Calculated properties

hybrid DFT (HSE06) run on Br3 Cl1 Zr2 in P21/m finished: theoretical minimum vertical gap between the valence and conduction bands = 1.03 eV
hybrid DFT (HSE06) run on Lu1 Se2 Tl1 in P63/mmc finished: theoretical minimum vertical gap between the valence and conduction bands = 2.70 eV
hybrid DFT (HSE06) run on La2GeBr2 in R-3m finished: theoretical minimum vertical gap between the valence and conduction bands = 0.89 eV
hybrid DFT (HSE06) run on palladium(II) selenate (PdSeO4) in C2/c finished: theoretical minimum vertical gap between the valence and conduction bands = 3.50 eV, density = 4.26 g/cm3, E_hull (compound itself excluded from the hull) = 7 meV atom⁻¹
hybrid DFT (HSE06) run on H2 Mg1 O4 Sn1 in P1 finished: theoretical minimum vertical gap between the valence and conduction bands = 4.91 eV
hybrid DFT (HSE06) run on B1 Cu5 Se4 in I-42m finished: theoretical minimum vertical gap between the valence and conduction bands = 0.91 eV
hybrid DFT (HSE06) run on Br4 Cu1 Rb1 in C2/c finished: theoretical minimum vertical gap between the valence and conduction bands = 1.45 eV
HSEsol run on As3 Ba2 Cd2 in C2/m finished: theoretical minimum vertical gap between the valence and conduction bands = 0.62 eV, density = 6.13 g/cm3, E_hull (compound itself excluded from the hull) = -3 meV atom⁻¹
hybrid DFT (HSE06) run on strontium selenate (SrSeO4) in Cmcm finished: theoretical minimum vertical gap between the valence and conduction bands = 6.33 eV
r2SCAN+U run on O3 Rb2 V1 in C2/m finished: theoretical minimum vertical gap between the valence and conduction bands = 1.91 eV
hybrid DFT (HSE06) run on tetragonal CsN3 in I4/mcm finished: theoretical minimum vertical gap between the valence and conduction bands = 5.45 eV
r2SCAN+rVV10 run on Cl2 Gd2 Ge1 in P-3m1 finished: theoretical minimum vertical gap between the valence and conduction bands = 0.33 eV
hybrid DFT (HSE06) run on I6 In2 Zr1 in P21/c finished: theoretical minimum vertical gap between the valence and conduction bands = 1.90 eV
hybrid DFT (HSE06) run on Sr2CuAlO4 in P4/mmm finished: theoretical minimum vertical gap between the valence and conduction bands = 3.36 eV
DFT (r2SCAN) run on Br1 I1 N2 Ti2 in Pmm2 finished: theoretical minimum vertical gap between the valence and conduction bands = 0.14 eV
hybrid DFT (HSE06) run on (C3H3N3)2(I2) in P-1 finished: theoretical minimum vertical gap between the valence and conduction bands = 3.58 eV
DFT (r2SCAN) run on titanite-type CaSi2O5 finished: theoretical minimum vertical gap between the valence and conduction bands = 6.05 eV
DFT (r2SCAN) run on Ag2 Cs2 F13 in P-1 finished: theoretical minimum vertical gap between the valence and conduction bands = 1.84 eV
DFT (PBE) run on double perovskite Gd2ZnTiO6 finished: theoretical minimum vertical gap between the valence and conduction bands = 3.01 eV [observed: band gap 3.8 eV (powder, diffuse reflectance)]
hybrid DFT (HSE06) run on Ag3Co(CN)6 in P-31m finished: theoretical minimum vertical gap between the valence and conduction bands = 4.97 eV
hybrid DFT (HSE06) run on Lu2MgS4 in Pnma finished: theoretical minimum vertical gap between the valence and conduction bands = 3.54 eV, density = 5.05 g/cm3, E_hull (compound itself excluded from the hull) = 31 meV atom⁻¹
hybrid DFT (HSE06) run on F6 Li1 Lu1 Rb2 in P63mc finished: theoretical minimum vertical gap between the valence and conduction bands = 8.59 eV, density = 4.66 g/cm3, E_hull (compound itself excluded from the hull) = 29 meV atom⁻¹
hybrid DFT (HSE06) run on Ca1 Ge1 N2 in I-42d finished: theoretical minimum vertical gap between the valence and conduction bands = 4.03 eV
hybrid DFT (HSE06) run on Be1 Cs2 O4 Si1 in Imm2 finished: theoretical minimum vertical gap between the valence and conduction bands = 6.34 eV
r2SCANh run on Lu3 O7 Ta1 in C2221 finished: theoretical minimum vertical gap between the valence and conduction bands = 4.94 eV, theoretical electronic band gap Eg with SOC included = 4.71 eV, density = 9.71 g/cm3, E_hull (compound itself excluded from the hull) = 11 meV atom⁻¹
hybrid DFT (HSE06) run on α-manganese monoselenide finished: theoretical minimum vertical gap between the valence and conduction bands = 3.04 eV, density = 5.47 g/cm3 [observed: density 5.45 g/cm³; MnSe (F-43m): band gap 3.4 eV (film)]
hybrid DFT (HSE06) run on Y2Hf2O7 in Amm2 finished: theoretical minimum vertical gap between the valence and conduction bands = 4.53 eV
hybrid DFT (HSE06) run on CuAlSi2N4 in I-4 finished: theoretical minimum vertical gap between the valence and conduction bands = 4.13 eV
DFT (r2SCAN) run on Ba1 La1 Nb1 O6 V1 in Pccm finished: theoretical minimum vertical gap between the valence and conduction bands = 0.48 eV
r2SCAN+rVV10 run on Cu1 Gd2 Rb1 S4 in Cmcm finished: theoretical minimum vertical gap between the valence and conduction bands = 1.28 eV
DFT (PBE) run on dibarium silicate (Ba2SiO4) in Cmc21 finished: theoretical minimum vertical gap between the valence and conduction bands = 3.89 eV
r2SCAN+rVV10 run on Cr3 Cs1 Te3 in P63/m finished: theoretical minimum vertical gap between the valence and conduction bands = 0.78 eV